First-principles data

rev-vdW-DF2 run on TiMo3SSe7 [No. 8] finished: electronic density of states near the Fermi level (within about 0.4 eV) = 0.391 states/eV per atom
MACE-MPA-0 (machine-learned potential) run on ZrCuGe [P4/nmm] finished: volume per atom = 16.6 Å³ per atom
GGA-PBEsol run on ZrFeGa [No. 189] finished: electronic density of states near the Fermi level (within about 0.2 eV) = 0.924 states/eV per atom
PET-MAD-S 1.6 (machine-learned potential) run on Mg5Ag6Cd [No. 71] finished: B0 = 68 GPa
r²SCAN run on AuSnSb [P213], +1% biaxial strain in the (001) plane finished: volume per atom = 25.3 Å³ per atom
r²SCAN run on Ti5Ru3Ga2 [P3m1] finished: ρ = 7.282 g/cm^3, average distance from each atom to its closest neighbor = 2.629 Å, lattice parameter a = 2.936 Å, cell length c = 20.83 Å, Ru-site bond length averaged over the 12 nearest neighbours = 2.770 Å
r²SCAN run on RuPt [No. 123] finished: volume per atom = 14.4 Å³ per atom
GGA-PBEsol run on Na2H4GaO4Cl [No. 129] (remark: without LO-TO splitting) finished: highest phonon wavenumber at q = 0 (without LO–TO splitting) = 3499 cm⁻¹
DD-r2SCANH run on Na3Mn2BiO6 [C2], +0.75% biaxial strain in the (001) plane finished: computed electronic band gap = 2.59 eV
PET-OMat-S (machine-learned potential) run on Cr3Pt2Pd5 [P4/mmm] (remark: without LO-TO splitting) finished: highest phonon wavenumber at q = 0 (without LO–TO splitting) = 263 cm⁻¹
WC run on inverse Heusler Fe2CoGe, biaxial ε∥ = -1%, (110) plane finished: electronic density of states near the Fermi level (within about 0.2 eV) = 0.443 states/eV per atom, Fermi-surface average of vF = 3.976 10⁵ m/s, near-EF spin polarization = 37.80 %, highest spin magnetic moment among all atomic sites = 2.616 μB
PET-OMAD-S (machine-learned potential) run on HfMo2Si2C5 [No. 156] finished: E_f = 0.13 eV per atom
revTPSS run on MoAu2 [Cmcm] finished: electronic density of states near the Fermi level (within about 0.2 eV) = 0.869 states/eV per atom
r²SCAN run on Pb3Ge2Sn [I-4m2], -0.75% biaxial strain in the (001) plane finished: lattice parameter a = 4.491 Å, cell length c = 20.10 Å, ρ = 7.256 g/cm^3, average distance from each atom to its closest neighbor = 2.762 Å, min. Ge–1NN distance = 2.700 Å, d_max from Ge to its first coordination shell = 2.754 Å
mBJ run on Ca2YSbO6 [Fm-3m] finished: electron band mass = 1.25 m₀
GGA-PBEsol run on CaNi2GeSi [P4/nmm], on the lattice of CaPt2GeSi finished: electronic density of states near the Fermi level (within about 0.2 eV) = 0.611 states/eV per atom, polycrystalline shear modulus in the Voigt-Reuss-Hill approximation = 31.50 GPa, aggregate Young's modulus Y (VRH) = 78.06 GPa, elastic constant C11 = 108.0 GPa, elastic constant C13 = 32.24 GPa, elastic constant C33 = 80.57 GPa
HSE run on ordered Pb2SnS1.5Se1.5 [No. 8] finished: E_f = -0.51 eV per atom
MACE-MPA-0+D3(BJ) (machine-learned potential) run on Bi3As5Te6 [No. 6], biaxial ε∥ = +1%, (001) plane finished: volume per atom = 28.6 Å³ per atom
LDA run on WV3S2Se6 [No. 156], fixed WMo3S2Se6 cell finished: electronic density of states near the Fermi level (within about 0.4 eV) = 0.582 states/eV per atom, near-EF spin polarization = -3.75 %, highest spin magnetic moment among all atomic sites = 0.438 μB
PET-MAD-S 1.6 (machine-learned potential) run on HgMoIr2 [No. 123] finished: volume per atom = 15.8 Å³ per atom
GGA-PBEsol run on FeNi5Al2 [No. 139] (remark: without LO-TO splitting) finished: highest phonon wavenumber at q = 0 (without LO–TO splitting) = 380 cm⁻¹
GGA-PBEsol run on Ir8Fe [No. 139] finished: lowest q = 0 optical phonon frequency ν_opt (minus sign if imaginary) = 119.2 cm⁻¹
MACE-MPA-0 (machine-learned potential) run on ordered Hf0.5Ti0.5Ag5 [No. 139], -0.5% uniaxial strain parallel to [001] finished: volume per atom = 18.2 Å³ per atom
PET-MAD-S 1.6 (machine-learned potential) run on cesium hexafluoroaluminate [No. 225] finished: volume per atom = 19.8 Å³ per atom [experimental value: volume = 20.26 Å³/atom (diffraction)]